{"compound": "InAlAsSb", "space_group": "R3m", "system": "-3.6% biaxial strain in the (0001) plane, other dimensions held", "method": "r2SCAN+D3(BJ)", "calculated minimum direct energy gap [eV]": 0.579}
{"compound": "Li2TaNbO6", "space_group": "#146", "system": "+1.6% (0001) biaxial strain, out-of-plane dimension fixed", "method": "mBJ", "hole conductivity effective mass (directional harmonic mean) [m0]": 2.658}
{"compound": "CuGaSSe", "space_group": "#164", "method": "PBE+D3(BJ)", "enthalpy of formation [eV per atom]": -0.20}
{"compound": "α-tungstic oxide", "space_group": "#129", "system": "+2.25% strain applied along the [001] axis", "method": "PW91", "remark": "without LO-TO splitting", "highest phonon wavenumber at q = 0 (without LO–TO splitting) [cm⁻¹]": 1015}
{"compound": "Pb2Ti2P3Cl3", "space_group": "#187", "system": "at 1 gigapascals", "method": "r²SCAN", "calculated band gap [eV]": 0.00}
{"compound": "K2TaNbS6", "space_group": "#123", "method": "PBE", "density [g/cm³]": 3.921, "⟨dNN⟩ [Å]": 2.632, "lattice parameter a [Å]": 4.866, "unit cell dimension c [Å]": 9.735, "smallest separation between any niobium atom and another atom [Å]": 2.433}
{"compound": "Ag4CuNiSn2", "space_group": "#6", "system": "(010) in-plane biaxial strain of -3.6%", "method": "PET-OMat-S (machine-learned potential)", "average volume per atom [Å^3/atom]": 17.0}
{"compound": "open-framework Si (Si24)", "space_group": "Cmcm", "method": "modified Tersoff (force field)", "remark": "doubtful: it relaxed to a cell whose proportions differ from the given one's by over 8%", "average volume per atom [Å^3/atom]": 21.9, "measured": "Si (Fd-3m): volume 20.02 Å³/atom (298 K, diffraction)"}